| Compound | Symmetry | System | Functional | Remark | Result | measured |
|---|---|---|---|---|---|---|
| Ir4Co (110) surface | I4/m, No. 87 | 4.2 Å film | HSE12s | - | net spin moment 1.36 μ_B/atom | - |
| Sn3GeO8 | Cm, No. 8 | neutral missing tin atom (site 1 of 3), 36-atom cell | r²SCAN | - | average outward displacement of the defect's nearest neighbors 0.078 angstrom; maximum host-atom displacement 0.205 angstrom | - |
| alpha-LiMgN (110) surface | F-43m, No. 216 | 3.5 Å film | sX-LDA | - | computed smallest valence-to-conduction band gap at the same k-point 1.717 eV | bulk LiMgN (alloy, Fm-3m): band gap = 3.3 eV |
| CuNbO3 | P-1 | (010) surface, 13.5 Å film | HSE06 | - | computed bandgap energy 2.28 eV | bulk CuNbO3 (C2/m): band gap = 2.0 eV |
| Cd2SnZn2Te5 | Cm, No. 8 | neutral missing tellurium atom (next to 3 Cd and 1 Zn), 30-atom cell, from the pure elements | r²SCAN | - | formation energy E_f 2.61 eV | - |
| alpha-CaF2 | - | substitutional bismuth on the calcium site, 1 in 8 | LDA | doubtful: it includes the strain energy of another functional's geometry | substitution energy 8.24 eV | - |
| Pb12Sn4Se4AsTe11 | R3m, No. 160 | - | r²SCAN | - | computed maximum gap around the Fermi energy 0.602 eV; computed gap between the highest occupied and lowest unoccupied levels 0.000 eV | - |
| MgZrPdZn (110) surface | F-43m, No. 216 | 13.7 Å film | HISS | doubtful: it includes the strain energy of another functional's geometry | surface energy 1.53 J/m² | - |
| Cd4ZnO5 | R3m | (11-20) surface, 3.5 Å film | vdW-DF-C09 | doubtful: it includes the strain energy of another functional's geometry | surface energy 0.89 J/m² | - |
| Tl2ZrSe3 (010) surface | P2_1/m, No. 11 | 8.0 Å film | HSE06 | - | avg. NN distance rNN 2.697 angstrom; slab thickness between the outermost nuclei 6.930 angstrom; shortest interatomic distance d_min 2.490 angstrom | - |
| Ti3TaSn2 (10-10) surface | P-3m1, No. 164 | 8.1 Å film | r²SCAN | - | avg. NN distance rNN 2.747 angstrom; slab thickness between the outermost nuclei 7.057 angstrom; shortest interatomic distance d_min 2.720 angstrom | - |
| LiAuC2 (11-20) surface | P-6m2, No. 187 | 5.6 Å film | r²SCAN+rVV10+SOC | doubtful: it includes the strain energy of another functional's geometry | surface energy 0.43 J/m² | - |
| TiWCo4 | P-6m2, No. 187 | substitutional hafnium on the titanium site, 1 in 6 | r²SCAN | - | unit-cell parameter a 4.735 angstrom; c-axis length 7.698 angstrom; average distance from the dopant site to its 16 nearest neighbors 2.832 angstrom; change in average atomic volume 0.879 % | - |
| Ir3Pt | I4/mmm | (100) surface, 5.8 Å film | r²SCAN+SOC | doubtful: it includes the strain energy of another functional's geometry | surface energy 2.74 J/m² | - |
| Ag4Cd2Sn2Te7Se | P1, No. 1 | close pair | HSE06 | - | computed maximum gap around the Fermi energy 0.598 eV; computed gap between the highest occupied and lowest unoccupied levels 0.598 eV; pair interaction energy (negative = attractive) -0.010 eV | - |
| Co3Al4 (10-11) surface | R-3m, No. 166 | 3.4 Å film | EAM (force field) | - | surface energy 2.73 J/m² | - |